PBE+D3(BJ) gives a neutral vacancy on the As sublattice (VAs) in Al2AsSb in R3m, no. 160 (28-atom supercell, referenced to the pure elements) (remark: doubtful: it includes the strain energy of another functional's geometry) a formation energy of 3.85 eV.

DFT (PBE) gives a neutral Ga vacancy (site 2 of 2) in InGa2AlO6 in R3 (40-atom cell) a net spin moment of the cell of 3 μB and a largest spin moment on one atom of 0.409 μB.

HSEsol predicts that the (001) rutile SnO2 surface (slab thickness = 8.1 Å) has an electron affinity of 5.84 eV. Experimentally, SnO2 (rutile, P42/mnm) has an electron affinity of 4.5 eV (approximate, from conduction band minimum versus vacuum).

rSCAN predicts that a sheet of PtPBr in P3m1 (3 layers) (remark: doubtful) has an ionization potential of 5.38 eV.

DFT (PBEsol) predicts that the (100) facet of rutile (TiO2) (slab thickness = 9.2 Å) has a surface energy of 0.82 J/m2. Measurements on TiO2 (rutile, P42/mnm) find a mean surface energy of 2.2 J/m² (anhydrous surface).

DFT (PBE) gives a neutral vacancy on the Mn sublattice (VMn) in MnAu2 in I4/mmm, no. 139 (27-site supercell) a density of states within about 0.4 eV of the Fermi level of 0.395 states/eV per atom, a spin polarisation near the Fermi level of -19.05 %, a net spin moment of the cell of 31.95 μB and a largest spin moment on one atom of 3.904 μB.

PET-OMat-S (machine-learned potential) gives Cd2Mn3Te5 in R3m, no. 160 (remark: not the ground state; without LO-TO splitting) a highest zone-center phonon of 191 cm-1.

B3LYP gives Ba3Zr2SnO9 in Cmmm, no. 65 a calculated band gap of 5.61 eV.

DFT-LDA predicts that the (0001) C40 TaSi2 surface (slab thickness = 10.9 Å) has a work function of 4.43 eV. In the lab, TaSi2 (P6222) shows a work function of 4.71 eV (298 K).

DFT (PBE) predicts that Ti in P6/mmm has a volume of 17.1 Å³/atom. In experiments on Ti (P63/mmc), the volume is 17.64 Å³/atom (diffraction).

PET-MAD-S 1.6+D3(BJ) (machine-learned potential) predicts that the (110) surface of Ga2SbBi in I-42d (4.5 Å film) has a surface energy of 0.51 J/m2.

MACE-MPA-0 (machine-learned potential) gives Lu3AlO6 in Cm, no. 8 an elastic Debye temperature of 343.1 K.

revPBE predicts that nickeline (NiAs) has a density of states within about 0.4 eV of the Fermi level of 0.609 states/eV per atom.

PET-OMat-S (machine-learned potential) predicts that an Al-on-Sn substitution (AlSn) (site 2 of 2) in SnSi4 in Cm, no. 8 (sublattice concentration 1/6) has a substitution energy of -0.16 eV.

DFT (PBEsol) gives the (100) MnP-type IrSi surface (slab thickness = 8.4 Å) a density of states within about 0.2 eV of the Fermi level of 0.652 states/eV per atom.

DFT (PBEsol) predicts that MgTiB4 in P6/mmm, no. 191 has a density of states within about 0.2 eV of the Fermi level of 0.137 states/eV per atom.

r2SCAN meta-GGA predicts that As substituting for Te (next to 1 Cd and 3 Zn) in CdZnTe2 in P3m1 (12.5% As) has a lattice constant a of 4.390 Å, a lattice constant c of 7.375 Å, a mean distance from the doped site to its 4 nearest neighbours of 2.477 Å and a change in volume per atom of -3.642 %.

DFT (PBEsol) predicts that a Sb-on-Ge substitution (SbGe) (site 5 of 15) in SnGe15 in P3m1, no. 156 (sublattice concentration 1/45) has a substitution energy of 0.71 eV.

Stillinger-Weber (force field) gives Cd4S2TeSe in Pm a shear modulus (Hill average) of 31.35 GPa, a Young's modulus (Hill average) of 78.73 GPa, a highest zone-centre vibration of the computed cell of 362.6 cm⁻¹, an energy of mixing from Cd2SSe and Cd2STe in the Pmn21 structure of 4.894 meV/atom, a Poisson's ratio (Hill average) of 0.256 and a longitudinal speed of sound in a polycrystal of 4.200 km/s.

r2SCAN meta-GGA gives Li4Bi2NbSbO12 in Imm2 (remark: doubtful: it includes the strain energy of another functional's geometry) a formation energy of -1.56 eV/atom.

DFT-LDA predicts that a (010) thin film of KO3Cl (approx. thickness 11 Å, S instead of the outermost O) has an ionization potential of 6.32 eV.

HSE06 hybrid DFT gives a sheet of 3R-MoSSe in R3m (2 layers) a calculated smallest direct gap of 1.527 eV.

DFT (PBE) gives the (100) θ-Al2O3 surface (slab thickness = 5.8 Å) an electron affinity of 2.77 eV. Experimentally, Al2O3 (phase not stated) has an electron affinity of 1.92 eV.

DFT-LDA gives the (001) SnGeO4 surface in P2_1/c, no. 14 (slab thickness = 10.2 Å) an ionization potential of 7.42 eV.